We ran HSE06+D3 on a sheet of MgSn3O4 (space group C2/m) (1 layer) and found that its mean distance to the nearest neighbour is 2.086 Å, its height between the outermost atoms is 2.424 Å, its lattice constant a is 10.77 Å and its lattice constant b is 10.77 Å.
When the (11-20) surface of PdNiF6 (space group R-3) (9.8 Å film) is calculated with r²SCAN+rVV10, the surface energy is 1.00 J/m2.
When V2ZrHfC3N (space group P2/m) is calculated with PBEsol+DMFT, the largest lasting moment of a d shell in the paramagnet is 0.177 μB, the largest instantaneous moment of a d shell is 1.764 μB and the mass enhancement of the quasiparticles is 1.221.
We ran vdW-DF2 on a neutral interstitial H atom in La3Y5S8 (lanthanum yttrium sulfide) (space group R-3m) (32-atom supercell, referenced to the pure elements) (remark: doubtful: it includes the strain energy of another functional's geometry) and found that its formation energy is -0.02 eV.
When a neutral V vacancy in Al2V2O7 (space group C2/c) (44-atom cell, from the pure elements) is calculated with PBEsol, the formation energy is 4.99 eV.
When a neutral Pd monovacancy (site 2 of 5) in intermetallic HfPd14Ag (space group P4/mmm) (32-site supercell) is calculated with mBEEF, the density of states within about 0.4 eV of the Fermi level is 1.031 states/eV per atom.
When HgCd2SSe2 (space group P3m1) is calculated with PBEsol (remark: without LO-TO splitting), the highest zone-center phonon is 254 cm-1.
We ran PET-OMAD-S (machine-learned potential) on a neutral Au monovacancy (next to 8 Ag and 4 Au) in intermetallic Au3Ag2 (space group P4/m) (30-atom host supercell, Au-rich regime) and found that its formation energy is 1.03 eV.
In the lab, YScO3 (phase not stated) shows a band gap of 5.8 eV (film, co-sputtered on Ge). When Sc-site Fe in orthorhombic perovskite yttrium orthoscandate (with 12.5% iron) is calculated with HSE06 (remark: doubtful: two programs disagree under PBEsol), the calculated widest gap near the Fermi level is 3.862 eV, the calculated gap between filled and empty levels is 3.862 eV, the net spin moment of the cell is 5 μB and the largest spin moment on one atom is 4.173 μB.
We ran WC on intermetallic UCuBi2 (space group P4/nmm) (remark: not the ground state) and found that its density of states within about 0.2 eV of the Fermi level is 2.029 states/eV per atom, its spin polarisation near the Fermi level is 85.14 % and its largest spin moment on one atom is 2.200 μB.
We ran LDA on the (100) surface plane of GeSi3 (space group Pmmn) (H-terminated 11.7 Å slab) and found that its electron affinity is 3.79 eV.
We ran r²SCAN on Si7C (space group I-42m) and found that its lattice constant a is 5.177 Å and its lattice constant c is 10.25 Å.
When intermetallic Mn3CuIn4 (space group I4/mmm) is calculated with PBEsol (remark: not the ground state), the bulk modulus is 94 GPa.
We ran LDA on the (10-10) surface plane of K4ZnSb2 (potassium zinc antimonide) (space group R-3m) (d_slab = 5.1 Å) and found that its ionization potential is 2.06 eV.
When the (010) surface of FeAsTe (space group P21/c) (12.1 Å film) is calculated with HSE06, the electron affinity is 4.37 eV.
When BiTaO4 (P-1) is measured, the band gap is 3.06 eV (powder, UV-vis diffuse reflectance). We ran LAK on triclinic bismuth orthotantalate and found that its calculated widest gap near the Fermi level is 3.637 eV and its calculated gap between filled and empty levels is 3.637 eV.
We ran PBEsol+DMFT on FeSeS (space group P2/m) and found that its largest lasting moment of a d shell in the paramagnet is 0.000 μB and its largest instantaneous moment of a d shell is 1.488 μB.
When the (001) surface plane of HfTi4N4 (hafnium titanium nitride) (space group I4/m) (d_slab = 4.2 Å) is calculated with rev-vdW-DF2, the work function is 3.01 eV.
We ran optB88-vdW on Co-site Au in intermetallic Mn2CoAl (space group F-43m) (site fraction 1/8) (remark: doubtful: the moment doesn't fit the electron count, so bands are partly filled on this k-mesh) and found that its net spin moment of the cell is 41.81 μB and its largest spin moment on one atom is 2.824 μB.
We ran PBEsol on neutral Pd on the Se site in YPd3Se4 (yttrium palladium selenide) (space group Pm-3n) (32-atom supercell, referenced to the pure elements) and found that its formation energy is 2.16 eV.
We ran BEEF-vdW on Mo-site W (site 2 of 2) in K2Mo3As3 (potassium molybdenum arsenide) (space group P-6m2) (site fraction 1/12) and found that its density of states within about 0.4 eV of the Fermi level is 0.542 states/eV per atom.
We ran MACE-MPA-0 (machine-learned potential) on O-site N (next to 3 Cd and 1 Zn) in CdZnO2 (cadmium zinc oxide) (space group R3m) (site fraction 1/16) and found that its substitution energy is 4.42 eV.
When a neutral Mo monovacancy (site 1 of 5) in intermetallic WMo8Pt3 (space group P2/m) (24-site supercell) is calculated with HSE03, the density of states within about 0.4 eV of the Fermi level is 0.741 states/eV per atom.
When MgSc4Cu5 (space group P4/mmm) is calculated with r²SCAN, the lattice constant a is 3.205 Å and the lattice constant c is 16.24 Å.